First-principles data

We ran DFT-PBEsol on cooperite (PtS) (-0.75% biaxial strain in the (001) plane) and found that its cell length a is 3.449 Å and its cell length c is 6.106 Å. In the lab, unstrained PtS (cooperite, P42/mmc) shows a = 3.47, c = 6.11 Å (298 K, X-ray diffraction). We ran DFT-PBEsol on beta-Ag₂Se and found that its cell length a is 4.501 Å, its b is 6.911 Å, its cell length c is 7.350 Å, its ρ_calc is 8.560 g/cm³, its average nearest-neighbour interatomic distance is 2.617 Å and its minimum atomic pair distance r_min is 2.609 Å. As measured, Ag2Se (P212121) has a = 4.336, b = 7.07, c = 7.774 Å (290 K, diffraction, on the paper's own axes) and a density of 8.19 g/cm³. We ran rVV10 on a free-standing 2D crystal of rucklidgeite (Bi₂PbTe₄) (layer count 1) and found that its cleavage energy Ecl is 0.4 J/m². When a free-standing 2D crystal of NbReS₆W (Cm) (layer count 1) is calculated with rev-vdW-DF2, the ionization potential (IP) is 5.9 eV. We ran PBE+D3(BJ) on Se incorporated on the Br sublattice (SeBr) (site 2 of 4) in Br₈HfZr (P2) (1/32 substitution) and found that its calculated largest gap near EF is 1.684 eV and its calculated energy separation between the highest filled and lowest empty states is 0.401 eV. When neutral H at an interstitial site (Hᵢ) in GeLaO₅Y (Pc) (cell size N_atoms = 32) is calculated with SCAN, the net spin magnetisation per cell is 1 Bohr magnetons and the maximum site-projected spin moment is 0.202 Bohr magnetons. When Bi incorporated on the Te sublattice (BiTe) in a sheet of GaTe (1/18 substitution) is calculated with DFT-HSE06, the ionization potential (IP) is 5.4 eV. We ran optB88-vdW on SnGeS3 (P21/c) (remark: doubtful: it includes the strain energy of another functional's geometry) and found that its enthalpy of formation is -0.5 eV per atom. When the (010) surface of CoPtSi2 (Pmc21) (5.9 Å film) is calculated with PW91 (remark: doubtful: it includes the strain energy of another functional's geometry), the γ_surf is 2.0 J/m². When the (100) surface of matlockite PbFCl (P4/nmm) (4.0 Å film) is calculated with DFT (LDA), the electron affinity is 3.5 eV. We ran PET-OMat-S (machine-learned potential) on Sc incorporated on the Lu sublattice (ScLu) in In₃Lu (Pm3̄m) (1/8 substitution) and found that its energy of substitution is 0.1 eV. We ran DFT-PBEsol on L12 ScPd3 (Pm-3m) and found that its density of states within about 0.2 eV of the Fermi energy is 0.665 states/eV per atom and its mean Fermi speed is 3.681 10⁵ m/s. We ran DFT-PBE on Sb substituting for Mg in MgZnO2 (R-3m) (under -1.6% of biaxial strain in the (0001) plane ({111} on the underlying cubic axes), 1 in 7) and found that its energy of substitution is 7.6 eV. We ran DFT-PBEsol on the (001) surface of MnFe2Ni3 (P2/m) (6.1 Å film) and found that its density of states within about 0.2 eV of the Fermi energy is 1.081 states/eV per atom, its spin polarisation near the Fermi level is -37.68 % and its maximum site-projected spin moment is 2.866 Bohr magnetons. When the (110) surface of fluorite CdF2 (Fm-3m) (9.7 Å film) is calculated with DFT-PBE, the average nearest-neighbour interatomic distance is 2.330 Å, the film thickness measured between the outermost atomic centers is 7.825 Å and the minimum atomic pair distance r_min is 2.288 Å. We ran LAK on a neutral Sn vacancy (VSn) (12-fold site) in Co₄La₃Sn₁₃ (Pm3̄n) (40-atom supercell, referenced to the pure elements) (remark: doubtful: it includes the strain energy of another functional's geometry) and found that its formation enthalpy is -1.2 eV. When a free-standing 2D crystal of CdI2-type GeI₂ (layer count 1) is calculated with PBE0@PBE, the calculated VBM–CBM gap is 3.6 eV. Experiment gives bulk GeI2 (P-3m1) a band gap of 2.59 eV (optical measurement). When the AgCuIn₄ (100) surface (I422) (6.8 Å thick film) is calculated with DFT-r2SCAN, the γ_surf is 0.5 J/m². We ran DFT-PBE on a (111) thin film of AuIn₂ (≈11 Å thick, In → Si substitution at the outermost In sites) and found that its density of states within about 0.2 eV of the Fermi energy is 0.326 states/eV per atom. When As incorporated on the Se sublattice (AsSe) (site 2 of 2) in 3R-GaSe (1/14 substitution) is calculated with PBE+D3(BJ), the calculated largest gap near EF is 0.456 eV and the calculated energy separation between the highest filled and lowest empty states is 0.000 eV. When undoped GaSe (R3m) is measured, the band gap is 2.01 eV (295 K, photoluminescence peak). When the CuPt-ordered AsGa₂P (112̄0) surface (3.9 Å thick film) is calculated with PW91, the ionization potential (IP) is 5.3 eV. When the (010) surface of HfZrO4 (P21/m) (3.6 Å film) is calculated with DFT-PBEsol, the γ_surf is 1.0 J/m². We ran PET-OMAD-S (machine-learned potential) on GaPRu₂ (P2₁) and found that its arithmetic mean of the Voigt and Reuss shear moduli is 87.95 GPa, its aggregate Young's modulus Y (VRH) is 227.3 GPa, its ν (Hill average) is 0.292, its vL (polycrystal) is 5.668 km s⁻¹, its polycrystalline shear wave velocity is 3.071 km s⁻¹ and its θD from the mean sound velocity is 428.7 K. When MgZn4O5 (Imm2) is calculated with DFT-PBEsol, the cell length a is 3.229 Å, the b is 16.10 Å and the cell length c is 4.538 Å. When ZrTiO4 (C2/m) is calculated with DFT-PBE (remark: doubtful: it includes the strain energy of another functional's geometry), the enthalpy of formation is -3.2 eV per atom. When ZrTiO4 (alloy, Pbcn) is measured, the formation enthalpy is -2024 kJ/mol (298.15 K, oxide-melt solution calorimetry). When the HgLi₃ (110) surface (Fm3̄m) (9.2 Å thick film) is calculated with PET-OMAD-S (machine-learned potential), the γ_surf is 0.6 J/m². We ran HSEsol on the I₂KNa (112̄0) surface (R3̄m) (4.7 Å thick film) and found that its calculated minimum vertical band gap is 4.614 eV. When the (11-20) surface of SnGeTe2 (R3m) (4.3 Å film) is calculated with DFT-PBE (remark: doubtful: it includes the strain energy of another functional's geometry), the γ_surf is 0.1 J/m². We ran rev-vdW-DF2 on W incorporated on the Mo sublattice (WMo) in 2H-MoSe₂ (1/8 substitution) and found that its energy of substitution is 0.4 eV. When a (010)-oriented surface of baddeleyite (O₂Zr) (10.5 Å thick film) is calculated with HSE06@PBE, the ionization potential (IP) is 4.8 eV. When Ge₄Si₇Sn (P1) is calculated with HSE06@PBE, the calculated largest gap near EF is 0.780 eV and the calculated energy separation between the highest filled and lowest empty states is 0.780 eV. When the PtRh (101) surface (P4/mmm) (15.8 Å thick film) is calculated with DFT-PBE, the work function φ is 5.4 eV.